Computed values

| Formula | Symmetry | System | Theory | Remark | Result | expt. |
|---|---|---|---|---|---|---|
| damiaoite (In2Pt) | - | - | PET-MAD-S 1.6 (machine-learned potential) | - | energy of formation -0.61 eV per atom | - |
| trirutile Cr2O6Te | - | - | LDA+U | not the ground state | largest spin moment on one atom 2.814 μB | ordered moment = 2.45 μB (for Cr, 4.2 K) |
| monoclinic Sr2HfRuO6 (strontium hafnium ruthenium oxide) | C2/m | - | PBEsol | - | energy of formation -2.69 eV per atom | - |
| cubic BaFeO3 | - | -1% biaxial strain in the (001) plane | r2SCAN | - | net moment 0.79 μB per atom | unstrained BaFeO3 (cubic perovskite, Pm-3m): saturation moment per atom = 0.7 μB (powder, in a saturating field, magnetisation) |
| cubic VMn2Sn intermetallic | Fm-3m | - | PBEsol | doubtful | elastic Debye temperature 459.7 K | - |
| trigonal BaCd2Sb2 (barium cadmium antimonide) | P-3m1 | - | r2SCAN | - | shear modulus (Hill average) 19.59 GPa; Young's modulus (Hill average) 50.64 GPa; elastic constant C11 78.19 GPa; elastic constant C12 25.13 GPa; elastic constant C13 23.41 GPa | - |
| WMoTe4 | P-6m2 | -0.5% biaxial strain in the (0001) plane | LDA | - | energy relative to the unstrained cell 0.713 meV/atom; mean in-plane stress, positive in tension -0.871 GPa | - |
| Sb2S3 | - | sheet | HSE06@PBE | - | computed band gap 1.75 eV | - |
| ZrO2 | P42/nmc | -1.5% uniaxial strain along [110] | SCAN | - | computed smallest direct gap 4.738 eV | ZrO2 (tetragonal, P42/nmc): smallest direct gap = 5.87 eV (film, nanostructure, 5 nm layers in Al2O3 nanolaminate, Al2O3 absorption subtracted, optical transmission and reflection) |
| tetragonal As2BGa | P-4m2 | on the lattice of GaBP2 | HSE06 | - | computed smallest direct gap 1.070 eV | - |
| trigonal AgCuCl2 (silver copper chloride) | P3m1 | - | GFN1-xTB (tight binding) | - | bulk modulus 48 GPa | - |
| gallium phosphide | - | +1.6% biaxial strain in the (001) plane | PBE+D3 | - | computed smallest direct gap 1.367 eV | unstrained GaP (F-43m): smallest direct gap = 2.88 eV (0 K) |
| monoclinic GeN8Si5 | Pm | +1% biaxial strain in the (001) plane | PET-OMat-S (machine-learned potential) | - | energy relative to the unstrained cell 2.906 meV/atom; mean in-plane stress, positive in tension 4.171 GPa | - |
| Au8S | Immm | started as Immm | PBEsol | - | density of states within about 0.2 eV of the Fermi level 0.332 states/eV per atom | - |
| tetragonal Mn4SeTe3 | P4mm | - | PBE | - | largest spin moment on one atom 3.593 μB | - |
| tetragonal Cs2CaSnBr6 (cesium calcium tin bromide) | P4/mmm | at 2 GPa | SevenNet-l3i5 (machine-learned potential) | - | volume 36.7 Å³ per atom | - |